Calculated properties

Na3Sr2CaSb2Bi in Amm2
functional: PET-OMat-S (machine-learned potential)
atomic volume: 32 Å^3/atom

FeCo3N in R-3m
functional: PBEsol
atomic volume: 10 Å^3/atom

palladium tin germanide (Pd7SnGe2) in I4/mmm
functional: r²SCAN
atomic volume: 16 Å^3/atom

palladium iron telluride (PdFeTe2) in P-3m1
functional: r²SCAN
atomic volume: 22 Å^3/atom

Cs2AsP2 in C2/m
functional: AM05
atomic volume: 38 Å^3/atom

Li-Sr-Bi compound Li4SrBi2 in C2/m
functional: r²SCAN
atomic volume: 24 Å^3/atom

1T-HfSe2 in P-3m1
functional: r2SCAN+D3(BJ)
atomic volume: 25 Å^3/atom

RbSnTe2S in P-1
functional: PBEsol
atomic volume: 35 Å^3/atom

As2S3 (arsenic trisulfide) in C2/m
functional: rev-vdW-DF2
atomic volume: 21 Å^3/atom
measured: As2S3 (P21/c): volume 23.38 Å³/atom (diffraction)

ordered Ba0.5Sr0.25Ca0.25Te in P2/m
functional: r²SCAN
atomic volume: 39 Å^3/atom

LiNbO3-type magnesium metastannate
functional: rigid-ion Morse (force field)
atomic volume: 11 Å^3/atom

SrO (strontium oxide) in P4_2/mnm
functional: AM05
atomic volume: 22 Å^3/atom
measured: SrO (Fm-3m): volume 14.99 Å³/atom (diffraction)

iridium bismuth oxide (Ir2BiO6) in P-31m
functional: HISS
remark: not the ground state
atomic volume: 13 Å^3/atom

Pd-Pt-Cu-Al compound Pd3PtCu2Al2 in Fmm2
functional: PBEsol
atomic volume: 13 Å^3/atom

SnGe3CSi7 in Cm
functional: PBEsol
atomic volume: 20 Å^3/atom

Ag4TeO5 in I4/m
functional: r²SCAN
atomic volume: 14 Å^3/atom